DFT results

According to DFT-r2SCAN, AlCr2C MAX phase [#194] has a bulk modulus B of 168 GPa. In the lab, it shows a bulk modulus of 138 GPa (sound velocities).

According to RPA, AlB2-type TaB2 (using the r²SCAN-relaxed structure) has a bulk modulus B of 310 GPa. As measured, it has a bulk modulus of 336.3 GPa (AlB2-type hexagonal, powder, equation of state from high-pressure X-ray diffraction).

At the PBE+D3 level, TiFe [Pm-3m] shows a bulk modulus B of 209 GPa.

At the revTPSS level, hexagonal La2O3 shows a bulk modulus B of 118 GPa. As measured, it has a bulk modulus of 113 GPa (powder, high-pressure equation of state).

At the r2SCAN+rVV10, Reuss's bound at 300 K level, rock-salt PbTe [Fm-3m] shows a bulk modulus B of 42 GPa. As measured, it has a bulk modulus of 41.1 GPa (single crystal, 303.2 K, from single-crystal elastic constants).

According to DFT (LDA), Pb [Fm-3m] has a bulk modulus B of 52 GPa. As measured, it has a bulk modulus of 43 GPa (fcc).

At the DFT-PBEsol level, rock-salt CrN [Fm-3m] shows a bulk modulus B of 278 GPa. Measurements on CrN (Fm-3m) find a bulk modulus of 257 GPa (powder, 300 K, synchrotron X-ray diffraction in a large-volume press).

At the MS2 level, chalcopyrite GaCuS2 [#122] shows a bulk modulus B of 84 GPa. When it is measured, the bulk modulus is 96 GPa (chalcopyrite).

At the r2SCAN, Reuss's bound, as under hydrostatic pressure level, gillespite I (FeBaSi4O10) shows a bulk modulus B of 84 GPa. Experiment gives FeBaSi4O10 (P4/ncc) a bulk modulus of 62 GPa (gillespite I (tetragonal), single crystal, isothermal, static compression).

At the B3LYP level, rock-salt AgBr [Fm-3m] shows a bulk modulus B of 33 GPa. In the lab, it shows a bulk modulus of 40.5 GPa (rock salt, single crystal, 300 K, adiabatic, from single-crystal elastic constants, ultrasonic pulse).

At the PET-OMat, Reuss's bound at 300 K, on a structure that the potential relaxed and DFT didn't level, cubic NaI [#225] shows a bulk modulus B of 15 GPa. In experiments on it, the bulk modulus is 16.1 GPa (295 K, average of room-temperature measurements in Landolt-Börnstein).

At the PBE+D3, Reuss's bound, as under hydrostatic pressure level, monoclinic LiN3 [#12] shows a bulk modulus B of 34 GPa. Experiment gives it a bulk modulus of 19.1 GPa (equation of state).